In experiments on unstrained FeNi (P4/mmm), the volume is 11.49 Å³/atom (diffraction). Within DFT-PBEsol, tetrataenite (FeNi) (under uniaxial strain of +0.8% in the [001] direction) is found to have a volume of 11 Å³/atom.
Within revPBE, Mg2AuAg intermetallic [Fm-3m] (+1.5% (111) biaxial strain) is found to have a volume of 19 Å³/atom.
Within DFT-PBE, GeSiCSn [P3m1] is found to have a density of states within about 0.2 eV of the Fermi level of 0.068 states/eV per atom.
Within CHGNet 0.3.0 (machine-learned potential), hafnium zirconium nitride (HfZr2N3) [P-3m1] (under uniaxial strain of +2.25% in the [0001] direction) is found to have a volume of 12 Å³/atom.
Within MACE-MPA-0 (machine-learned potential), Ag2CuSn intermetallic [P3m1] (remark: without LO-TO splitting) is found to have a highest zone-center phonon of 171 cm-1.
A 2D slab of InCuAsCl was studied in DFT-PBE (remark: doubtful), where its work function equals 4.5 eV.
Within DFT (LDA), La2ScCr intermetallic [Pmm2] is found to have a formation energy of 0.6 eV/atom.
ordered Zr0.75Hf0.25O2 [I-42m] was studied in DFT-PBEsol, where its volume equals 11 Å³/atom.
NiCu2Al intermetallic [F-43m] (pressurized to 1.5 GPa) was studied in DFT-PBEsol, where its volume equals 12 Å³/atom.
Within PBE+U, Gd2Si2O7 [C2/m] is found to have a largest spin moment on one atom of 6.840 μB.
Within DFT-PBEsol, Nb4AsP3 [C2] (+1.6% biaxial strain in the (001) plane) (remark: doubtful) is found to have a density of states within about 0.2 eV of the Fermi level of 0.127 states/eV per atom.
ordered KTa0.5Nb0.5O3 [Amm2] was studied in DFT-PBEsol, where its theoretical smallest direct gap equals 1.878 eV.